At the r2SCAN level, orthorhombic Sc<sub>2</sub>Se<sub>2</sub>Te (space group No. 71) shows a directionally averaged hole effective mass (harmonic mean) of 0.256 m_e.
At the MACE-MPA-0 (machine-learned potential) level, orthorhombic Mn-Co-Ni compound MnCoNi<sub>2</sub> (space group No. 47) ((001) biaxial strain, ε = -0.75%) shows a volume of 11 Å^3/atom.
At the SCAN level, rhombohedral BaGa<sub>2</sub>GeO<sub>6</sub> (space group No. 148) (remark: doubtful) shows a directionally averaged hole effective mass (harmonic mean) of 2.582 m_e.
At the r2SCAN level, cubic SrIn<sub>5</sub>O<sub>8</sub> (strontium indium oxide) (space group No. 216) shows a density of states within about 0.4 eV of the Fermi energy of 0.090 states/eV per atom.
According to PBEsol, tetragonal Fe-Pt-Pd-Ni compound Fe<sub>2</sub>Pt<sub>2</sub>PdNi (space group No. 99) has a magnetic moment of 1.2 μ_B/atom.
According to TASK, cubic MgTiF<sub>6</sub> (magnesium titanium fluoride) (space group No. 225) has a computed bandgap of 5.8 eV.
At the HSE06 level, hexagonal Sc-Ti-Zr compound ScTiZr<sub>6</sub> (space group No. 187) (remark: doubtful: it includes the strain energy of another functional's geometry) shows an E<sub>f</sub> of 0.0 eV/atom.
At the r²SCAN+D3(BJ) level, C10H10Br2N2 (space group P-1) (at 2 GPa) shows a lowest zone-centre optic mode frequency (negative when imaginary) of -30.15 cm^-1.
At the r²SCAN+D3(BJ) level, triclinic Nb<sub>2</sub>MoWS<sub>6</sub>Se<sub>2</sub> (space group No. 1) shows a volume of 19 Å^3/atom.
According to HSE06+D3, triclinic C<sub>5</sub>H<sub>6</sub>N<sub>2</sub>O<sub>4</sub> (space group No. 2) ((010) biaxial strain, ε = +2%) has a longest O bond length in the first coordination shell of 1.261 angstrom.
At the PBEsol level, perovskite YRuO<sub>3</sub> shows a density of states within about 0.4 eV of the Fermi energy of 0.579 states/eV per atom, a near-E<sub>F</sub> spin polarization of -30.25 % and a highest spin magnetic moment among all atomic sites of 0.687 Bohr magnetons. As measured, it has an ordered moment of 0.33 μB (for Ru, 1.7 K, neutron powder diffraction).
According to r2SCAN, orthorhombic Fe-Zn compound Fe<sub>5</sub>Zn (space group No. 65) has a near-E<sub>F</sub> spin polarization of -38.76 % and a highest spin magnetic moment among all atomic sites of 2.748 Bohr magnetons.
According to PBEsol, rhombohedral TiIrO<sub>3</sub> (titanium iridium oxide) (space group No. 161) has a volume of 11 Å^3/atom.
At the MACE-MPA-0 (machine-learned potential) level, monoclinic Au<sub>8</sub>Ba<sub>2</sub>Bi<sub>3</sub>As (gold barium bismuth arsenide) (space group No. 6) (remark: doubtful: it relaxed to a cell whose proportions differ from the given one's by over 8%; without LO-TO splitting) shows a highest-frequency Γ mode without LO–TO splitting of 139 cm^-1.
According to HSE06, monoclinic Zr<sub>4</sub>Ir<sub>4</sub>Si<sub>3</sub>Ge (space group No. 6) has a density of states within about 0.4 eV of the Fermi energy of 0.419 states/eV per atom.
According to PBEsol, orthorhombic Ta-Cr compound Ta<sub>11</sub>Cr (space group No. 65) has a density of states within about 0.4 eV of the Fermi energy of 1.247 states/eV per atom.
At the OFR2 level, monoclinic Ag<sub>2</sub>Au<sub>6</sub>GeSb (space group No. 5) (remark: doubtful: it includes the strain energy of another functional's geometry) shows an E<sub>f</sub> of 0.0 eV/atom.
According to PBEsol+DMFT, monoclinic Rh-Pt compound Rh<sub>2</sub>Pt<sub>5</sub> (space group No. 12) has a computed bandgap of 0.0 eV.
According to PET-MAD-S 1.6 (machine-learned potential), triclinic Zn<sub>3</sub>CdGa<sub>2</sub>N<sub>2</sub>O<sub>4</sub> (space group No. 1) has a volume of 12 Å^3/atom.
At the PBEsol level, cubic Hf-Ru compound Hf<sub>3</sub>Ru (space group No. 223) (with the lattice vectors of Nb<sub>3</sub>Ru) shows a density of states within about 0.2 eV of the Fermi energy of 1.076 states/eV per atom.
At the vdW-DF-C09 level, monoclinic Au-Cu-Ag-In compound AuCu<sub>4</sub>Ag<sub>2</sub>In<sub>2</sub> (space group No. 12) shows a density of states within about 0.2 eV of the Fermi energy of 0.269 states/eV per atom.
According to PBEsol, Ru2Ir4CoCu (space group C222) has a density of states within about 0.2 eV of the Fermi energy of 1.238 states/eV per atom, a near-E<sub>F</sub> spin polarization of -0.62 % and a highest spin magnetic moment among all atomic sites of 0.231 Bohr magnetons.
According to PBEsol, monoclinic Nb-V-Mo compound NbV<sub>8</sub>Mo (space group No. 12) has a lowest zone-centre optic mode frequency (negative when imaginary) of 124.9 cm^-1.
According to PBEsol, Ti3VO8 (space group C222) has a volume of 11 Å^3/atom.